First-principles data

* CaNiMnGe2 in I-4m2: mBEEF (remark: doubtful: it includes the strain energy of another functional's geometry) ΔEf -0.49 eV/atom
* A15 V3Au in Pm-3n, +0.8% biaxial strain in the (110) plane: PBEsol cell volume per atom 14.0 Å3/atom; vs measured: unstrained V3Au (Pm-3m): volume 15.57 Å³/atom (diffraction)